Crystal  Symmetry  Case  observed  Method  Remark  Result
Na2CaGeCl6  R3  at 0.5 GPa  -  GGA-PBEsol  -  lowest optical phonon at the zone centre (negative if imaginary) 77.19 cm⁻¹; mean electronic relative permittivity 3.353; long-wavelength refractive index (mean over directions) 1.831; birefringence (extraordinary less ordinary index) 0.006
trigonal mercury(II) chloride  P3m1, No. 156  -  HgCl2 (Pnma): volume = 27.37 Å³/atom (diffraction)  DFT-LDA  -  volume 23.9 Å³ per atom
rhombohedral InGa5NP4As  R3, No. 146  -  -  LC-ωPBE  -  calculated band gap 5.73 eV
trigonal ordered Cd0.75Hg0.25S  P3m1, No. 156  -  -  r2SCAN meta-GGA  -  volume 25.6 Å³ per atom
AgCuIn2Se3S  P1  -  -  AK13  -  hole mass (harmonic mean over directions) 0.479 m_e
tetragonal Al4SnAs2Se  I-42m, No. 121  -  -  r2SCAN meta-GGA  doubtful: two programs disagree under PBEsol  volume 24.8 Å³ per atom
cubic LiZrPtGa  F-43m, No. 216  -  -  GGA-PBEsol  -  elastic constant C44 103.3 GPa; Poisson's ratio (Hill average) 0.290; longitudinal speed of sound in a polycrystal 4.914 km/s; transverse speed of sound in a polycrystal 2.674 km/s; elastic Debye temperature 356.8 K
CsBeP  P-6m2  -  -  GGA-PBEsol  -  volume 23.3 Å³ per atom